Calculated properties

Calculations on BaBe2N2 [I4/mcm] with evGW0 from r²SCAN yield a minimum direct band gap (evGW0) of 2.94 eV.
Calculations on AgZnGaTe3 [I-42d] with r²SCAN+rVV10 yield a cell volume per atom of 29.4 Å³ per atom.
Calculations on the Hf2Nb2C3 (2 0 1) surface [C2/m, No. 12] with GGA-PBEsol yield a work function φ of 3.58 eV.
Calculations on the (100) surface of La2IrPd3Ge4 [P4mm] with r²SCAN yield a surface energy of 1.22 J m⁻².
Calculations on Ag3Hg2In3Te8 [P-4, No. 81] with the study of doping limits (r²SCAN+rVV10, against HSE06's band edges) yield an n-type doping limit (E_CBM − EF) of 0.033 eV and a p-type dopability limit above the valence band edge of 0.18 eV.
With derived from HSE06, and from the study of self-trapping (r²SCAN, with the carrier's self-interaction removed), with any spin-orbit correction, we obtain for ordered PbZr0.4Ti0.6O3 [Amm2, No. 38] a calculated self-trapped electron level above the VBM (any SOC correction included in the gap) of 2.09 eV.
With the Bethe-Salpeter equation (on r²SCAN's bands), we obtain for tetragonal SrMoO4 (gap: G0W0) an Eb^BSE (lowest singlet exciton) of 1.912 eV, an E(first bright exciton) − E(S1) of 387 meV, an energy of the first non-dark singlet exciton relative to the lowest singlet of 193 meV, a total oscillator strength density of the lowest-lying bright exciton of 0.32 per nm³, an oscillator strength f of the lowest-energy bright exciton, maximized over light polarization of 1.0 per nm³ and a singlet–triplet exchange splitting of the lowest exciton of 278.2 meV.
Calculations on SrAl2S4 [Fddd, No. 70] with HSE06 yield a formation energy from the elements of -1.63 eV per atom.
Calculations on Cr5B6 [Cmmm] with r²SCAN yield a cell volume per atom of 8.1 Å³ per atom.
With r²SCAN, we obtain for the (113) surface of WMo [Cmmm] a work function φ of 4.20 eV.
With r²SCAN, we obtain for rhombohedral LaOF an energy of the self-trapped hole level above the valence band maximum of 2.06 eV and a self-trapping energy for holes of 0.612 eV.
With HSE06, we obtain for La3BeScS7 [P63] a calculated band gap of 2.01 eV.
Calculations on DyZnSn [P6_3/mmc, No. 194] with r²SCAN (remark: 4f moments left out) yield a magnetization M of 0.00 μ_B/atom.
Calculations on the HfNi6Si4 (10-14) surface [R-3m, No. 166] with r²SCAN yield a surface energy of 2.05 J m⁻².
With r²SCAN, we obtain for the (31-1) surface of Hf2Zr2N3 [C2/m] (remark: on (31−1), with the saddle 0.50 eV below the gas) a dissociative adsorption barrier of gas-phase H2O (r2SCAN) of 0.00 eV.
With r²SCAN, we obtain for the TaGa2 (1 3 1) surface [Cmcm, No. 63] a work function φ of 4.40 eV.
With r²SCANh, we obtain for β-Ge3N4 a magnetization M of 0.00 μ_B/atom.
With r²SCANh, we obtain for Cu9Al27As17NSe18 [Pmm2, No. 25] a calculated band-gap energy (incl. SOC) of 1.62 eV, a ρ_calc of 4.26 g/cm^3 and an energy above the lowest-energy combination of other phases of 37 meV atom⁻¹.
With the study of a defect (r²SCAN, against HSE06's band edges), we obtain for a S interstitial in CeNBr [P4/nmm, No. 129] an energy of formation of the defect with the Fermi energy at the gap centre, in the growth limit that favours it of 4.17 eV and a ΔEf of the interstitial (EF at mid-gap, μ of the pure element) of 1.86 eV.
With DD-RSH-CAM, as a correction to r²SCAN+rVV10, we obtain for the GaN (10-10) surface an electron affinity (EA) from the DD-RSH-CAM hybrid functional of 3.02 eV and a DD-RSH-CAM ionization potential of the most stable surface of 6.71 eV. In the lab, it shows an electron affinity of 4.06 eV ((10-10) face, scanning tunnelling spectroscopy in vacuum). In the lab, GaN (P63mc) shows an ionisation energy of 7.5 eV (p-type; sum of electron affinity and band gap).
With HSE06, we obtain for Bi16O16(SO3)7(SeO3) [P1] a magnetization M of 0.00 μ_B/atom.
With r²SCAN, we obtain for the La3IrCu5 (11-26) surface [P-6m2, No. 187] a surface energy of 1.05 J m⁻².
Calculations on BaZnO2 [P3121] with py-sc-fermi, on r²SCAN's energies with HSE06's band edges (remark: or less) yield a log10 of the electron carrier density n (cm⁻³) at 300 K of 8.1.
With r²SCAN, we obtain for Sr2LaGaO5 [Pna2_1, No. 33] a K0 of 78 GPa.
Calculations on La3PtSn [Pnma, No. 62] with r²SCAN+rVV10 yield a G of 17 GPa and a Young's modulus (Y) of 46 GPa.
Calculations on Na2PdF4 [P21/c] with r²SCAN+rVV10 yield a magnetization M of 0.00 μ_B/atom.
With r²SCAN, we obtain for AgPtPS2 [Cmc2_1, No. 36] a G of 34 GPa and a Young's modulus (Y) of 93 GPa.
Calculations on HfTa2C2 [Immm, No. 71] (ion: H, by: interstitial, directions: 1) with r²SCAN (on a learned potential's structures, which DFT didn't relax again where its forces were small, with any size correction from that potential's own relaxations) yield a hydrogen interstitial migration energy along the most favorable pathway of 0.47 eV.
With r²SCAN, we obtain for the (211) surface of Hf2Be2Ga [P4/mbm] a work function φ of 4.20 eV.
Calculations on ScHfB4 [Pmmm, No. 47] with r²SCAN yield a K0 of 227 GPa.
Calculations on the Pd5InP (1 0 0) surface [P4/mmm, No. 123] with r²SCAN yield a surface energy of 1.48 J m⁻².
With r²SCANh, we obtain for La7Ti8RuSb8O48 [C2, No. 5] a magnetization M of 0.04 μ_B/atom.